First-principles data

Within GGA-PBEsol, Cr2Tl [I4/mmm] (+0.5% uniaxial strain along [001]) is found to have an a-axis length of 3.027 Å, a c-axis lattice parameter of 9.588 Å, a calculated density of 11.66 g/cm³, an average nearest-neighbor distance of 2.535 Å, a shortest Tl–neighbor distance in the first coordination shell of 2.847 Å and a longest Tl–neighbour distance in the first coordination sphere of 3.027 Å.
Within PBE+D3(BJ), HfZrSSe3 [P3m1] is found to have an a-axis length of 3.699 Å, a c-axis lattice parameter of 11.96 Å, a calculated density of 6.311 g/cm³ and an average nearest-neighbor distance of 2.632 Å.
Within GGA-PBE, monoclinic ordered Hf<sub>0.5</sub>Zr<sub>0.5</sub>O<sub>2</sub> [Pc] is found to have an a-axis length of 5.076 Å, a unit-cell parameter b of 5.294 Å, a c-axis lattice parameter of 5.105 Å, a calculated density of 8.080 g/cm³, an average nearest-neighbor distance of 2.071 Å and a β (conventional cell) of 90.40 degrees.
Within GGA-PBE, SnGe3 [R3m] is found to have an a-axis length of 4.237 Å, a c-axis lattice parameter of 20.80 Å, a calculated density of 5.184 g/cm³ and an average nearest-neighbor distance of 2.548 Å.
Sc2GaAl3N6 [Cm] (-1% biaxial strain in the (100) plane) was studied in GGA-PBE, where its a-axis length equals 9.541 Å, its unit-cell parameter b equals 4.285 Å, its c-axis lattice parameter equals 5.954 Å, its calculated density equals 4.649 g/cm³, its average nearest-neighbor distance equals 2.059 Å and its shortest Al–neighbor distance in the first coordination shell equals 1.995 Å.
hexagonal In<sub>2</sub>ZnGeO<sub>6</sub> [P-6m2] (under 16 GPa) was studied in GGA-PBE, where its a-axis length equals 3.353 Å, its calculated density equals 6.801 g/cm³, its average nearest-neighbor distance equals 1.940 Å and its mean distance between the zinc site and the 3 closest atoms equals 1.936 Å.
Within GGA-PBE, trigonal Hg<sub>2</sub>BiBr (mercury bismuth bromide) [P3m1] is found to have an a-axis length of 4.507 Å, a c-axis lattice parameter of 7.879 Å, a calculated density of 8.269 g/cm³ and an average nearest-neighbor distance of 2.919 Å.
rhombohedral ZnHgSSe [R3m] (under 4 GPa) was studied in GGA-PBE, where its a-axis length equals 3.998 Å, its c-axis lattice parameter equals 20.34 Å, its calculated density equals 6.669 g/cm³, its average nearest-neighbor distance equals 2.427 Å, its shortest Zn–neighbor distance in the first coordination shell equals 2.393 Å and its longest Zn–neighbour distance in the first coordination sphere equals 2.420 Å.
Within GGA-PBE, rhombohedral Ho<sub>3</sub>Ni<sub>7</sub>C<sub>2</sub> (holmium nickel carbide) [R-3m] is found to have an a-axis length of 5.094 Å and a c-axis lattice parameter of 20.86 Å.
Within r2SCAN meta-GGA, trigonal AlGaBN<sub>3</sub> [P3m1] is found to have an a-axis length of 2.969 Å, a c-axis lattice parameter of 7.288 Å, a calculated density of 4.465 g/cm³, an average nearest-neighbor distance of 1.733 Å, a shortest B–neighbor distance in the first coordination shell of 1.512 Å and a longest B–neighbour distance in the first coordination sphere of 1.512 Å.
cubic CsTlCl<sub>3</sub> (cesium thallium chloride) [Fm-3m] (under uniaxial strain of -1% in the [111] direction) was studied in r2SCAN meta-GGA, where its a-axis length equals 11.17 Å, its calculated density equals 4.233 g/cm³, its average nearest-neighbor distance equals 2.903 Å, its shortest Cl–neighbor distance in the first coordination shell equals 2.607 Å, its longest Cl–neighbour distance in the first coordination sphere equals 2.607 Å and its mean lateral strain ε<sub>lat</sub> equals 0.422 %.
Within GGA-PBE, cubic intermetallic Mn<sub>3</sub>Al [Fm-3m] (remark: not the ground state) is found to have an a-axis length of 5.720 Å, a calculated density of 6.807 g/cm³ and an average nearest-neighbor distance of 2.477 Å. In experiments on Mn3Al (Fm-3m), a = 5.79 Å (film, 50 nm, X-ray diffraction).